Task: estimate the HSE06+D3 result for CuHgInTe₃ (space group Cc, no. 9).
Answer: E_f -0.28 eV atom⁻¹

Q: What does r2SCAN give for Ag2CdSiSe2S2 (space group C2)?
A: The E_f is -0.50 eV atom⁻¹.

Task: estimate the r²SCAN+U result for gamma-Fe₂WO₆.
Answer: E_f -1.91 eV atom⁻¹

Q: What does r²SCAN+U give for CuZn₂TeO₆ (space group Ibca, no. 73)?
A: The E_f is -1.34 eV atom⁻¹.

Q: What does r2SCAN give for NaRuO4 (space group I41/a)?
A: The E_f is -1.17 eV atom⁻¹.

Task: estimate the HSE06 result for MgZrN₂ (space group P3m1, no. 156).
Answer: E_f -1.39 eV atom⁻¹

Task: estimate the r2SCAN result for Ca₃YIn₄ (space group Im3̄m, no. 229).
Answer: E_f -0.59 eV atom⁻¹

Task: estimate the r2SCAN result for SrSn₃O₄ (space group P6̄2c, no. 190).
Answer: E_f -1.83 eV atom⁻¹

Q: What does r²SCAN+rVV10 give for NaY(SeO3)2 (space group R3)?
A: The E_f is -1.87 eV atom⁻¹.

Task: estimate the HSE06 result for KNbO2(SeO4)·H2O (space group P21/c).
Answer: E_f -1.54 eV atom⁻¹

Task: estimate the r2SCAN result for L21 Co₂TiAl.
Answer: E_f -0.61 eV atom⁻¹
In experiments on it, the formation enthalpy is -220 kJ/mol (powder, 298 K, high-temperature direct synthesis calorimetry).

Q: What does r2SCAN give for La3Ga3Al2SnO14 (space group P321)?
A: The E_f is -2.91 eV atom⁻¹.

Task: estimate the r²SCAN+rVV10 result for LiHfSe₂ (space group P3̄m1, no. 164).
Answer: E_f -1.48 eV atom⁻¹

Task: estimate the r2SCAN result for Mg6Ni16Ge7 (space group Fm-3m).
Answer: E_f -0.36 eV atom⁻¹

Task: estimate the HSE06 result for Ti3Sn7O20 (space group Cmmm).
Answer: E_f -2.11 eV atom⁻¹

Task: estimate the r2SCAN result for TiSnO₄ (space group Cmm2, no. 35).
Answer: E_f -2.57 eV atom⁻¹

Task: estimate the r²SCAN+D4 result for rhombohedral Ge₄Sb₂Te₇.
Answer: E_f -0.06 eV atom⁻¹
Experiment gives Ge4Sb2Te7 (R-3m) a formation enthalpy of -134.9 kJ/mol (layered tetradymite-like, 298 K, silver-saturated, extrapolated from 455-505 K, EMF of galvanic cells).

Task: estimate the r2SCAN result for Sr2MgAg2 (space group C2/c).
Answer: E_f -0.25 eV atom⁻¹

Q: What does HSE06 give for ZrSnSe₄ (space group P3̄m1, no. 164)?
A: The E_f is -0.97 eV atom⁻¹.

Q: What does HSE06 give for BaGe₃O₄ (space group P6̄2c, no. 190)?
A: The E_f is -1.68 eV atom⁻¹.

Q: What does r2SCAN give for YNi2Ge2 (space group I4/mmm)?
A: The E_f is -0.72 eV atom⁻¹.

Task: estimate the r2SCAN result for Pr₂W₂C₃ (space group C2/m, no. 12).
Answer: E_f -0.24 eV atom⁻¹

Q: What does r²SCAN+rVV10 give for YSbTe (space group Pnma, no. 62)?
A: The E_f is -1.27 eV atom⁻¹.

Task: estimate the r²SCAN+U result for CuGa₅O₈ (space group F4̄3m, no. 216).
Answer: E_f -1.94 eV atom⁻¹